Th$_{3}$Si$_{2}$ (P4/mbm, #127) was studied in DFT-PBEsol, where its V/N equals 24.8 Å³ per atom. Experiment gives it a volume of 25.50 Å³/atom (diffraction).
antifluorite Rb2S (Fm-3m) was studied in HSEsol, where its theoretical electronic band gap equals 2.93 eV.
perovskite KCuF3 (I4/mcm) was studied in r2SCAN+U (remark: the highest polar mode's), where its transverse optical phonon frequency at the Γ point equals 496 1/cm.
Within HSE06+D3, Li$_{6}$Rb$_{5}$B$_{11}$O$_{22}$ (C2, #5) is found to have a formation energy per atom of -2.48 eV atom⁻¹.
Within HISS, Mn3O4 (I41/amd) (on the r2SCAN+U structure) is found to have a theoretical electronic band gap of 3.65 eV.
Within r2SCAN, corrected for spin-orbit coupling, Ta$_{2}$Mn$_{3}$O$_{8}$ (I4$_{1}$/a, #88) is found to have a formation energy per atom of -2.58 eV atom⁻¹.
Within vdW-DF3-opt2, WNiO$_{4}$ (P2/c, #13) is found to have a formation energy per atom of -1.85 eV atom⁻¹. In experiments on it, the formation enthalpy is -1128.4 kJ/mol, or -1.9492 eV/atom (298 K).
Within DFT-r2SCAN, C15 ScIr2 (Fd-3m) is found to have a length of lattice vector a of 7.366 Å. In the lab, it shows a = 7.346 Å (C15 Cu2Mg type).